First-principles data

DFT (PBEsol) run on Al3MgB8 [C2/m, monoclinic] finished: volume = 8.6 Å³ per atom
DFT (PBEsol) run on V2CN [P-3m1], no spin finished: volume = 8.7 Å³ per atom
PET-OMat-S (machine-learned potential) run on Al5Ga3N3As5 [Cm, monoclinic], (100) plane strained biaxially by +0.5% finished: volume = 19.1 Å³ per atom
MACE-MPA-0 (machine-learned potential) run on Mo2N [R-3m], +1.5% uniaxial strain along [0001] finished: volume = 11.9 Å³ per atom [observed: unstrained Mo2N (I41/amd): volume 11.76 Å³/atom (diffraction)]
vdW-DF-cx run on MnVTa2 [P2/m, monoclinic], (001) plane strained biaxially by +1% finished: volume = 15.0 Å³ per atom
DFT (PBE) run on TaTiSi4 [Amm2] finished: volume = 14.7 Å³ per atom
PET-OMAD-S (machine-learned potential) run on K2AgGaCl6 [Fm-3m] finished: volume = 24.9 Å³ per atom
DFT (PBEsol) run on Al2InAs2Sb [Imm2, orthorhombic] finished: volume = 26.4 Å³ per atom